Simulation summary

Q: What does DFT (PBEsol) give for intermetallic ZrTiCuIn [P4mm, No. 99]?
A: The bulk resistivity at room temperature is 47.8 μΩ cm.

Task: estimate the WC result for YPdP (yttrium palladium phosphide) [P63/mmc, No. 194] (+1% biaxial strain in the (0001) plane).
Answer: N(E) within ~0.2 eV of EF 0.361 states/eV per atom

Q: What does HSE06+D3(BJ) give for CuAlSe2 [R3m] (remark: doubtful)?
A: The calculated lowest direct band-gap energy E_dir is 0.275 eV.
Measurements on CuAlSe2 (I-42d) find a band gap of 2.61 eV (diffuse reflectance).

Task: estimate the DFT (PBEsol) result for CsCl-type RuSi [Pm-3m] (-3.6% uniaxial strain along [111], other dimensions held).
Answer: lowest zone-center optical phonon frequency (negative if imaginary) 241.1 cm-1

Q: What does DFT (r2SCAN) give for RbLiGeF6 [P312]?
A: The low-frequency dielectric constant is 4.8.

Task: estimate the DFT (PBEsol) result for RbAgSe (rubidium silver selenide) [P63/mmc, No. 194] (remark: without LO-TO splitting).
Answer: highest optical phonon frequency at Γ 153 cm-1

Q: What does PET-OMat-S (machine-learned potential) give for magnesium orthogermanate [Imma, No. 74]?
A: The mean atomic volume is 10.7 A^3/atom.
In the lab, Mg2GeO4 (Fd-3m) shows a volume of 10.01 Å³/atom (diffraction).

Task: estimate the DFT (r2SCAN) result for Al2CO [P-4m2].
Answer: density 3.075 g cm⁻³, average nearest-neighbour interatomic distance 1.924 Å, cell length a 3.272 Å, c-axis lattice parameter 4.134 Å and O-site bond length averaged over the 4 nearest neighbours 1.959 Å
Experiment gives Al2CO (wurtzite type, P63mc) a density of 3.09 g/cm³ (X-ray density, x-ray diffraction).